Compound	Space group	Method	Volume [A^3/atom]	measured
Ba3Fe2HfO9	P-3m1	r2SCAN+U	13.1	-
TiNbGe	P-62m	r2SCAN meta-GGA	16.4	-
Pt3CuZn6	P21/m	r2SCAN meta-GGA	13.8	-
C23H22O5	P1	r2SCAN+rVV10	8.8	-
Sc3RuB7	Cmcm	r2SCAN meta-GGA	10.2	-
CsTlTiO3	Cmcm	r2SCAN meta-GGA	20.2	-
Bi4I	C2/m	r2SCAN+rVV10	37.2	-
Pb2NiUS5	Cmc2_1	r2SCAN meta-GGA	23.6	-
CuAu4Zn4	I4/mmm	r2SCAN meta-GGA	15.2	-
Cs3Re2OCl10	I4/mmm	r2SCAN+rVV10	29.4	volume = 29.91 Å³/atom (diffraction)
Cs2PbCeSe4	P2/m	r2SCAN+rVV10	34.3	-
Sr5Ca2Sn3N2	Cmmm	r2SCAN meta-GGA	27.6	-
La3Y3Au4	Amm2	r2SCAN meta-GGA	27.5	-
La2MgGa	P4/mmm	r2SCAN meta-GGA	29.1	-
PuMnRuSi2	I-4m2	r2SCAN meta-GGA	16.6	-
Fe3TiV2(PO4)6	P1	r2SCAN+U	12.0	-